Simulation summary

- Nb1 Ru2 Ti1 (space group Fm-3m): r2SCAN formation energy -0.5 eV per atom
- B1 N1 (space group F-43m): PBEsol formation energy -1.4 eV per atom; vs experiment: formation enthalpy = -266.9 kJ/mol, or -1.383 eV/atom (powder, 298.15 K, fluorine bomb calorimetry)
- Cd1 Se3 Te2 Zn4 (space group R3m): PBEsol formation energy -0.5 eV per atom
- Pt3IrSi4 (space group Cm): WC (remark: doubtful: it includes the strain energy of another functional's geometry) formation energy -0.8 eV per atom
- Ir1 Ni1 Si2 Ti2 (space group Pmn2_1): r2SCAN formation energy -1.0 eV per atom
- Hf1 O4 Ti1 (space group Pmmm): SevenNet-0+D3(BJ) (machine-learned potential) formation energy -3.3 eV per atom; vs experiment: Hf1 O4 Ti1 (orthorhombic alpha-PbO2 type, disordered, Pbcn): formation enthalpy = -3.513 eV/atom (powder, 298 K, oxide-melt solution calorimetry with tabulated oxide enthalpies)
- Nb3 S4 (space group P6_3/m): SevenNet-0 (machine-learned potential) formation energy -1.1 eV per atom
- Al1 B1 C1 O1 (space group P3m1): SevenNet-0 (machine-learned potential) (remark: doubtful: it includes the strain energy of another functional's geometry) formation energy -1.1 eV per atom